* B1 calcium sulphide, -1.5% biaxial strain in the (001) plane: DFT (PBEsol) ρ 2.751 g/cm^3, mean nearest-neighbour (NN) spacing 2.774 Å, shortest S–neighbor distance in the first coordination shell 2.774 Å, longest S–neighbour distance in the first coordination sphere 2.830 Å, lattice strain Δd/d0 of the (001) planes 0.508 %; vs measured: unstrained CaS (oldhamite, cubic, Fm-3m): density 2.58 g/cm³
* TiMoC (space group R3m): SevenNet-l3i5 (machine-learned potential) (remark: without LO-TO splitting) highest-frequency Γ mode without LO–TO splitting 585 cm^-1
* rock-salt ZrC (space group Fm-3m), +1.12% shear strain between [110] and [001]: DFT (PBEsol) electrical resistivity at 300 K 16.2 μΩ cm; vs measured: unstrained ZrC (NaCl type (B1), Fm-3m): resistivity 61 μΩ cm (300 K, 98% dense)
* NiAg2Al (space group F-43m): DFT (PBEsol) ρ 8.651 g/cm^3, mean nearest-neighbour (NN) spacing 2.658 Å, unit-cell edge length a 6.139 Å, average of the 8 shortest interatomic distances from the Ag site 2.658 Å
* Ti3CN2 (space group I4/mmm), on the lattice of Zr3CN2: DFT (PBEsol) mean nearest-neighbour (NN) spacing 2.153 Å, average of the 6 shortest interatomic distances from the Ti site 2.297 Å
* NbRe2 (space group P-3m1): DFT (PBEsol) E_form -0.02 eV per atom
* AgCuIn2 (space group P-3m1): WC density of states N(E) averaged over approximately EF ± 0.2 eV 0.423 states/eV per atom, avg. Fermi velocity vF 10.43 10⁵ m/s
* Li2AuSn (space group F-43m): DFT-LDA atomic volume 16.2 Å³/atom; vs measured: volume 16.68 Å³/atom (diffraction)
* perovskite cesium cadmium fluoride, +1% biaxial strain in the (001) plane: DFT (r2SCAN) effective mass of electrons 0.42 m0
* ZnGeN2 (space group R-3m), -1.2% biaxial strain in the (0001) plane: PET-OMat-S (machine-learned potential) energy relative to the unstrained structure 4.504 meV atom⁻¹, mean in-plane stress σ∥ (positive = tensile) -6.285 GPa
* HfAl3B8 (space group P6/mmm): DFT (PBEsol) atomic volume 8.8 Å³/atom
* VTiC (space group R3m): DFT (r2SCAN) ρλ perpendicular to the c-axis 10.11 10⁻¹⁶ Ω m², ρ × λ parallel to the c axis 7.676 10⁻¹⁶ Ω m²
* TaWVRu (space group F-43m): DFT (r2SCAN) electrical resistivity at 300 K 15.0 μΩ cm
* LaAlO3 (space group P-6m2): DFT (PBE) E_form -2.58 eV per atom; vs measured: LaAlO3 (perovskite, R-3c): formation enthalpy -1801.6 kJ/mol (298 K)
* zinc blende ZnO: PBE+SOC effective mass of electrons 0.14 m0; vs measured: ZnO (phase not stated): electron mass 0.24 m_e (single crystal, bare mass, above LO phonon frequency, Faraday effect)
* zinc blende indium(III) phosphide (space group F-43m), +1.2% uniaxial strain along [111]: GW (G0W0@PBE) computed minimum vertical band gap 1.087 eV; vs measured: unstrained InP (sphalerite, F-43m): band gap 1.35 eV (at Γ)